With MS-B86bl, we obtain for cubic GaCoRuV (#216) a total magnetic moment per atom of 0.2 μ_B/atom. Experiment gives GaCoRuV (alloy, Pm-3m) a saturation moment per atom of 0.21 μB (5 K, VSM magnetisation isotherm up to 40 kOe).
With r2SCAN+SOC, we obtain for Cu on the Si site (Cu_Si) in monoclinic Ga4Ba3Si2 (#12) (1/6 substitution) an electronic density of states near the Fermi level (within about 0.4 eV) of 0.483 states/eV per atom.
Calculations on the (1 0 1) facet of tetragonal SrRbCl2Br (#127) (film 7.0 angstroms in thickness) with DFT-HSE06 (remark: doubtful: the cells may differ in a second way, such as a distortion that only some of them made, so their differences needn't come from the stated change) yield a surface energy of 0.2 J/m2.
Calculations on tetragonal In2Ti5Sb (#139) with DFT-PBEsol yield a mean atomic volume of 18 Å³/atom.
Calculations on a neutral missing C atom (V_C) in orthorhombic Sc3CAs (#63) (30-atom supercell, referenced to the pure elements) with r2SCAN+SOC yield an E_form of 1.7 eV.
Calculations on the (110) surface of Sc2InAlN4 (P4/mmm) (6.7 Å film) with DFT-PBEsol yield a VBM depth below vacuum of 4.0 eV.
With DFT (LDA), we obtain for TiAu2Ga (P4/mmm) a total magnetic moment per atom of 0.1 μ_B/atom.
Calculations on a neutral Sc vacancy (next to 1 P and 4 S) in Sc8P3S4 (C2/m) (30-atom cell) with DFT-r2SCAN yield an electronic density of states near the Fermi level (within about 0.4 eV) of 0.385 states/eV per atom.
Calculations on Pt on the Ir site (Pt_Ir) in trigonal Al3CuIr2Hf3 (#157) (1/6 substitution) with DFT-HSE06 yield an electronic density of states near the Fermi level (within about 0.4 eV) of 0.218 states/eV per atom.
Calculations on trigonal In3Ni2 (#164) with HSE03 yield an electronic density of states near the Fermi level (within about 0.4 eV) of 0.286 states/eV per atom.
With DFT-HSE06, we obtain for monoclinic lutetium tantalate (#14) a calculated maximum bandgap in the neighbourhood of the Fermi energy of 5.426 eV and a calculated HOMO-LUMO gap of 5.426 eV.
With DFT-PBEsol, we obtain for orthorhombic ZnMgSe2 (#26) a lowest optical phonon frequency at Γ (imaginary shown as negative) of 47.45 cm-1.
With HISS, we obtain for tetragonal Au5Pd4 (#139) an electronic density of states near the Fermi level (within about 0.2 eV) of 0.232 states/eV per atom.
Calculations on the (11-20) facet of rhombohedral TlLiKSb (#160) (film 7.1 angstroms in thickness) with DFT (LDA) yield a calculated bandgap energy of 0.2 eV.
Calculations on tetragonal RhCaAsF (#129) with DFT-r2SCAN yield a formation energy of -2.1 eV atom⁻¹.
Calculations on cubic V4SbSe8 (#216) with DFT-r2SCAN yield a cell length a of 10.60 Å, a D_calc of 5.341 g cm⁻³, a mean nearest-neighbor separation of 2.542 Å and a shortest nearest-neighbor distance of 2.480 Å.
With r2SCAN+D3(BJ), we obtain for Bi on the Se site (Bi_Se) (next to 2 Ta and 1 W) in triclinic WTaS3Se (#1) (1/4 substitution) an electronic density of states near the Fermi level (within about 0.4 eV) of 0.358 states/eV per atom.
Calculations on tetragonal V3TiN (#123) with PET-OMAD-S (machine-learned potential) yield a mean atomic volume of 12 Å³/atom.
Calculations on orthorhombic BiSc5Se4 (#71) with DFT-PBEsol (remark: without LO-TO splitting) yield a highest optical phonon frequency at Γ of 291 cm-1.
Calculations on a neutral missing Ni atom (Va_Ni) (site 4 of 7) in triclinic Ni13V2 (#2) (30-atom supercell) with DFT-HSE06 yield an electronic density of states near the Fermi level (within about 0.4 eV) of 0.693 states/eV per atom.
Calculations on the (1 1 0) facet of NbO-type tungsten mononitride (film 9.6 angstroms in thickness) with rMS-RPBEl yield an electron work function of 3.4 eV. In the lab, WN (phase not stated) shows a work function of 5 eV (capacitor top electrode material).
Calculations on monoclinic Al3Ga2BSb2As4 (#8) with DFT-PBEsol yield a formation energy of -0.1 eV atom⁻¹.
Calculations on the (11-20) facet of hexagonal Hf4SbAs2P (#187) (film 7.5 angstroms in thickness) with DFT-r2SCAN yield a surface energy of 1.4 J/m2.
Calculations on the (1 0 0) facet of tetragonal InCd2NaS4 (#121) (film 12.1 angstroms in thickness) with HISS yield a calculated smallest valence-to-conduction band gap at the same k-point of 2.772 eV.
Calculations on a sheet of C3NH5Br with GAM yield a VBM depth below vacuum of 6.6 eV.
With optB86b-vdW, we obtain for the (0 0 1) facet of monoclinic silica (#14) (film 12.3 angstroms in thickness) a calculated bandgap energy of 5.7 eV. Measurements on bulk SiO2 (hexagonal, P3121) find a band gap of 8.9 eV (direct).
With DFT-HSE06, we obtain for Se substituting for N (site 1 of 2) in gamma-Nb4N3 (I4/mmm) (1 in 15) an electronic density of states near the Fermi level (within about 0.4 eV) of 0.312 states/eV per atom.
Calculations on the (1 1 0) facet of tetragonal CuNi4 (#87) (film 11.7 angstroms in thickness) with BEEF-vdW yield an electronic density of states near the Fermi level (within about 0.2 eV) of 1.483 states/eV per atom, a spin polarization P close to the Fermi level of -77.15 % and a maximum atom-resolved spin moment of 0.687 μ_B.
With B1WC, we obtain for rhombohedral Ga6In2P7As (#160) a calculated maximum bandgap in the neighbourhood of the Fermi energy of 1.734 eV and a calculated HOMO-LUMO gap of 1.734 eV.
With DFT-PBEsol, we obtain for the (1 0 1) facet of tetragonal Ni8P (#139) (film 9.4 angstroms in thickness) a total magnetic moment per atom of 0.3 μ_B/atom.
Calculations on Se substituting for Ag in delafossite AgInO2 (R-3m) (1 in 16) with PET-OMat-S (machine-learned potential) yield an energy of substitution of 0.7 eV.
Calculations on tavorite-type LiPVO4F with DFT-r2SCAN yield a maximum atom-resolved spin moment of 1.659 μ_B.